Calculated properties

tetragonal O4ScV2 (I41/amd, No. 141)
functional: r2SCAN+U
net magnetic moment μ: 0.00 μ_B/atom

Ruddlesden–Popper Gd2O5S2Ti2
functional: Boltzmann equation in r2SCAN
remark: without scattering by spins
r2SCAN Boltzmann-transport lattice thermal conductivity anisotropy (highest/lowest direction) at 300 K: 2.78
lattice thermal conductivity along the least conductive direction at 300 K (r2SCAN): 2.98 W/m·K
isotropic average of the lattice thermal conductivity tensor at 300 K (Boltzmann transport, r2SCAN meta-GGA): 6.51 W/m·K

orthorhombic GaTb3Te2 (Immm, No. 71)
functional: HSE
Λ at κ_cum/κ_L = 0.5 (HSE06 phonon BTE, 300 K): 33.8 nm
four-phonon scattering fraction for heat-carrying phonons at 300 K (BTE, HSE06): 10.0 %

CuZn3InS5 (P1)
functional: r²SCAN
lattice thermal conductivity along the a axis at 300 K from the Boltzmann transport equation with r2SCAN: 12.93 W/m·K
lattice thermal conductivity along the b axis at 300 K (BTE, r2SCAN): 11.72 W/m·K
lattice contribution to the c-axis thermal conductivity at 300 K from Boltzmann transport theory at the r2SCAN level: 11.21 W/m·K
phonon MFP at 50% of cumulative κ_L at 300 K from the Boltzmann transport equation with r2SCAN: 274.6 nm
Tr(κ_L)/3 of the isotopically pure material at 300 K (BTE, r2SCAN functional): 12.08 W/m·K
four-phonon scattering rate of heat-carrying phonons normalized to their total rate at 300 K (Boltzmann equation, r2SCAN functional): 16.0 %

hexagonal MoScSi (P-62m, No. 189)
functional: GGA-PBEsol
volume per atom: 16.3 A^3/atom

Li2FeScSi4O12 (C2)
functional: r2SCAN+U, with HSE06's ε∞
maximum zone-center phonon frequency with LO-TO splitting: 1175 1/cm

tetragonal HfIr4Mg3 (P4/mmm, No. 123)
functional: r²SCAN
volume per atom: 15.3 A^3/atom

ilmenite NaO3Sb
functional: Meep, on r2SCAN with the gap of HSE06
zone efficiency of a planar lens at 365 nm: 36.4 %

monoclinic AgSr3Zn (P21/m, No. 11)
functional: r2SCAN with the coupling to phonons
Sommerfeld coefficient γ (r2SCAN, SOC-corrected where applicable): 10.59 mJ/(mol K²)

InGa2AlO6 (P-1)
functional: r²SCAN
shear modulus: 78 GPa
Young modulus: 203 GPa

monoclinic Hf2O12P2Se (Pc, No. 7)
functional: HSE
calculated minimum direct band gap: 5.60 eV

hexagonal GaN2Ti3 (P63/mmc, No. 194)
functional: r²SCAN
ρ(300 K) for 8 nm × 8 nm wire (r2SCAN, SOC-corrected where applicable): 92.0 μΩ·cm
Drude momentum relaxation time of electrons at 300 K in r2SCAN, with any spin-orbit coupling correction included: 8.4 fs
phonon-limited electrical resistivity at 77 K from the Ziman formula: 5.25 μΩ·cm
plasma frequency ω_p (r²SCAN, with any spin-orbit correction): 2.77 eV
relative increase in electron-phonon resistivity with temperature at 300 K in r²SCAN (spin-orbit correction included, if any): 0.463 % per K
resistivity anisotropy ρ_max/ρ_min (r2SCAN, with any spin-orbit correction): 1.10

monoclinic FeGe2MgO6 (C2/c, No. 15)
functional: r2SCAN+U, with HSE06's ε∞
maximum zone-center phonon frequency with LO-TO splitting: 880 1/cm

rhombohedral F2Li3 (R-3m, No. 166)
functional: r2SCAN+rVV10
bulk modulus: 46 GPa

tetragonal AsGa2LiSe2 (I-4m2, No. 119)
functional: TASK
calculated energy band gap: 2.07 eV

tetragonal ordered CuIn0.5Ga0.5Te2 (I-4, No. 82)
functional: strained cells' stresses (r2SCAN)
P-wave modulus M as provided to AMSET: 81 GPa

pyrochlore Y2Ti2O7 (Fd-3m), (110) surface
functional: r²SCAN
IP: 5.90 eV

chalcopyrite AlCuS2
functional: HSE
p-type Fermi surface complexity factor calculated with the HSE06 hybrid functional: 0.9
smallest eigenvalue of the HSE06 hole effective mass tensor: 0.97 m0
largest principal hole effective mass (HSE06): 1.50 m0
smallest HSE06 direct gap between the top two valence bands near the band edge: 0.10 eV
assured p-type complexity factor at the HSE06 level: 0.9
assured m*_DOS,h (HSE06): 1.19 m0

rhombohedral Ba3Lu4O9 (R32, No. 155)
functional: r2SCAN0
volume per atom: 16.1 A^3/atom
lab value: Ba3Lu4O9 (R3): volume 16.24 Å³/atom (diffraction)

trigonal LiTe6Zr3 (P-3m1, No. 164)
functional: r2SCAN+rVV10
E_form: -1.09 eV per atom

CuV2O6 (P-1)
functional: HSE
Λ at κ_cum/κ_L = 0.5 (HSE06 phonon BTE, 300 K): 4.8 nm
four-phonon scattering fraction for heat-carrying phonons at 300 K (BTE, HSE06): 22.1 %
HSE06 lattice thermal conductivity for 50 nm grains normalized to the bulk value at 300 K: 79.9 %

orthorhombic LiN2Nb (Pnma, No. 62)
functional: r²SCAN
volume per atom: 11.8 A^3/atom

triclinic Cu2MgO8V2 (P-1, No. 2)
functional: r2SCAN+U
E_form: -1.98 eV per atom

rhombohedral MgO3Zr (R3c, No. 161)
functional: first-order quasi-harmonic phonons in HSE06 (with r2SCAN's k-mesh correction)
lowest principal CTE at 300 K (HSE06): 7.4 ×10⁻⁶ K⁻¹
max. CLTE in any direction (300 K, HSE06): 9.2 ×10⁻⁶ K⁻¹

zinc-blende BeSe (F-43m, No. 216)
functional: derived from AMSET without the carriers' screening of phonons (r2SCAN's bands fitted to HSE06's, with spin-orbit coupling), and from the phonons' Boltzmann equation (r2SCAN+rVV10)
dimensionless figure of merit at 600 K, optimized over hole concentration, with the phonon thermal conductivity scaled from 300 K: 0.0182

(20-21) trigonal MgMn2Sb2 surface (P-3m1, No. 164)
functional: r²SCAN
IP: 4.49 eV

Mo3Pd2N (P4132), (100) surface
functional: r²SCAN
workfunction: 4.32 eV

orthorhombic CaS4Sc2 (Pnma, No. 62)
functional: HSE
calculated energy band gap: 2.26 eV

cubic La3O6Y (Ia-3, No. 206)
functional: HSE06 with independent particles, at long wavelengths
Δn(ω→0) (IPA on HSE06 bands): 0.000
independent-particle refractive index n(λ → ∞) from the HSE06 band structure: 1.90

Ta8Ru (R-3), spin-orbit: if heavy
functional: Eliashberg theory (on r2SCAN's linear response, with PBEsol's spin-orbit correction)
isotropic Eliashberg T_c: 2.8 K
anisotropic Migdal–Eliashberg critical temperature T_c (r²SCAN, SOC-corrected where applicable): 2.9 K
λ_ep: 0.63
ω_log (r2SCAN, with any SOC correction): 13.8 meV
Sommerfeld coefficient γ (r2SCAN, SOC-corrected where applicable): 34.11 mJ/(mol K²)
clean-limit λ_L (r2SCAN, SOC-corrected where applicable): 50 nm

tetragonal AcMg4Tl2 (P42/mnm, No. 136)
functional: r²SCAN
net magnetic moment μ: 0.00 μ_B/atom

(01-18) rhombohedral AsAu4Cd10 surface (R-3m, No. 166)
functional: r²SCAN
surface energy σ: 0.61 J/m2